DFT results

Measurements on Cu2MnIn (Fm-3m) find a = 6.18 Å (L2_1). the Cu-Mn-In compound Cu2MnIn (space group Fm-3m, cubic) was studied in DFT (PBEsol), where its lattice constant a equals 6.092 Å.
As measured, ErBiW2O9 (Pnma) has a volume of 13.79 Å³/atom (293 K, diffraction). Within BEEF-vdW, the erbium bismuth tungsten oxide ErBiW2O9 (space group Pnma, orthorhombic) is found to have a volume of 14.2 Å³ per atom.